Simulation summary

In experiments on CdIn2Te4 (I-4), the volume is 34.10 Å³/atom (diffraction). Within r2SCAN+rVV10, defect chalcopyrite CdIn2Te4 is found to have a volume of 35.3 Å³ per atom.

Measurements on WB2 (P63/mmc) find a = 2.984, c = 13.886 Å (polycrystal, powder XRD). Within r2SCAN, hP12-WB2 is found to have a lattice constant a of 3.010 Å and a lattice constant c of 13.971 Å.